First-principles data

monoclinic Ge5 Sn1 (P21/m) / r²SCAN / a-axis lattice constant: 7.154 Å / unit cell dimension b: 4.121 Å / c-axis length: 10.09 Å / ρ: 5.382 g/cm3 / nearest-neighbor distance averaged over all atoms: 2.487 Å / conventional-cell β: 90.10 deg
H3S2 (P1) / rev-vdW-DF2 / unit cell dimension b: 5.697 Å / c-axis length: 6.926 Å / ρ: 1.506 g/cm3 / nearest-neighbor distance averaged over all atoms: 1.363 Å
orthorhombic Al5 Sb3 Te3 (Pmm2) / mBJ / hole eff. mass (directional harmonic avg.): 0.816 m0
monoclinic Hf1 Pt1 S4 (P2/m) / r²SCAN / computed smallest valence-to-conduction band gap at the same k-point: 1.214 eV
monoclinic Fe1 Rb1 Se2 (C2/c) / GGA-PBEsol / net magnetization: 0.00 Bohr magnetons per atom
monoclinic C12H20CoN2O12 (C2/m) / rVV10 / smallest first-neighbour distance of carbon: 1.086 Å / longest center-to-vertex distance in the C coordination polyhedron: 1.508 Å
RuNiCu (Imm2), at 10 GPa / LDA / N(E) within ~0.2 eV of E_F: 1.357 states/eV per atom / average Fermi velocity: 2.218 10⁵ m/s
rhombohedral As2 Ga2 In5 Sb5 (R3m) / PET-OMat-S (machine-learned potential) / C44: 18.45 GPa / VRH Poisson's ratio: 0.282 / empirical Vickers hardness estimate: 3.122 GPa / longitudinal sound velocity v_l (polycrystalline): 3.573 km/s / transverse acoustic velocity v_T in polycrystalline form: 1.967 km/s / Debye temperature from elastic constants: 204.2 K
CuGaSeTe (R3m) / HSE12 / computed band-gap energy: 0.00 eV [experiment: CuGaSeTe (I-42d): band gap = 1.4 eV (film, optical transmittance and reflectance)]
tetragonal Co1 Ge1 Mn1 (I4mm) / HISS (remark: doubtful: it relaxed to a cell whose proportions differ from the given one's by over 8%) / N(E) within ~0.2 eV of E_F: 0.115 states/eV per atom / DOS spin polarization near E_F: 84.42 % / polycrystalline shear modulus in the Voigt-Reuss-Hill approximation: 51.81 GPa / modulus of elasticity (Hill average): 133.4 GPa / C11: 172.8 GPa / C12: 75.48 GPa
monoclinic C1 F1 Sr1 (C2/m), -4.5% (001) biaxial strain, out-of-plane dimension fixed / WC / strain energy: 35.57 meV per atom / mean in-plane normal stress in the tension-positive convention: -8.061 GPa
tetragonal Ag4 Au1 (I4/mmm) / PET-MAD-S 1.6 (machine-learned potential) / mean atomic volume: 17.5 Å3/atom
rhombohedral Ba1 Bi1 S1 Se1 (R3m) / PET-OMat-S (machine-learned potential) / mean atomic volume: 31.3 Å3/atom
zinc-blende CdS, applied [110]–[001] shear of +1.5% / LDA / CBM effective mass: 0.10 m0 [experiment: unstrained CdS (P63mc): electron mass = 0.2 m_e (300 K)]
monoclinic Cr1 Mg2 O6 Sc1 (C2/m), fixed Mg2ScMoO6 cell / HSE / maximum local spin moment: 1.354 Bohr magnetons
tetragonal Ni1 Rh1 Ta1 Zn1 (I-4m2), fixed TaRhPtZn cell / GGA-PBEsol / net magnetization: 0.00 Bohr magnetons per atom
trigonal Al2 Cu1 Pt3 (P3m1) / r²SCAN / bulk modulus K: 182 GPa
tetragonal Cd1 Ni6 Ta1 (P4/mmm) / PET-OMat-S (machine-learned potential) / bulk modulus K: 174 GPa
trigonal Hg3 S2 Te2 Zn1 (P3m1), fixed Cd3ZnS2Te2 cell / AK13 / computed band-gap energy: 0.00 eV
rhombohedral Al3 Cu3 Ru1 (R3m) / MACE-MPA-0 (machine-learned potential) / E_form: -0.06 eV/atom
Mg4Zn2STe5 (P3m1) / TM / N(E) within ~0.4 eV of E_F: 0.162 states/eV per atom
monoclinic As1 F5 H2 Te1 (P21) / GW (G0W0@PBE) (remark: doubtful: the cells may differ in a second way, such as a distortion that only some of them made, so their differences needn't come from the stated change) / computed smallest valence-to-conduction band gap at the same k-point: 6.134 eV
hexagonal Mn5 Si3 (P63/mcm), (0001) plane strained biaxially by -0.5% / r²SCAN / strain energy: 1.104 meV per atom / mean in-plane normal stress in the tension-positive convention: -2.752 GPa
MnFeCo2Ni (Fmm2) / vdW-DF2 / net magnetization: 1.34 Bohr magnetons per atom
Sc3Ni2Ag (P4/mmm), +1.2% biaxial strain in the (100) plane / r²SCAN / c-axis length: 10.14 Å / ρ: 5.775 g/cm3 / nearest-neighbor distance averaged over all atoms: 2.778 Å / smallest first-neighbour distance of silver: 2.993 Å / longest center-to-vertex distance in the Ag coordination polyhedron: 3.493 Å / ε_⊥ (normal to the (100) plane): -1.268 %
cubic Ag1 Cl6 La1 Rb2 (Fm-3m), (110) plane strained biaxially by +0.75% / r²SCAN / computed smallest valence-to-conduction band gap at the same k-point: 4.004 eV
Ga2AlTe4 (C2) / r²SCAN / computed band-gap energy: 0.00 eV
orthorhombic Co1 Ir2 W1 (Ama2) / r²SCAN / Debye temperature from elastic constants: 423.5 K
orthorhombic Co6 Nb1 Si5 (Cmmm), 6 GPa / HSE / mean atomic volume: 10.7 Å3/atom
chalcopyrite CuGaS2 (I-42d) / GGA-PBEsol / mean atomic volume: 18.3 Å3/atom [experiment: volume = 18.75 Å³/atom (diffraction)]
orthorhombic Ce2 In2 La1 (Imm2), uniaxially strained by -1.6% along [100] / GGA-PBEsol / a-axis lattice constant: 4.594 Å / unit cell dimension b: 7.372 Å / c-axis length: 8.423 Å / ρ: 7.554 g/cm3 / nearest-neighbor distance averaged over all atoms: 2.942 Å / smallest first-neighbour distance of lanthanum: 3.209 Å
Ga2AsSb (R3m), +1% biaxial strain in the (10-10) plane / MACE-MPA-0 (machine-learned potential) / mean atomic volume: 27.1 Å3/atom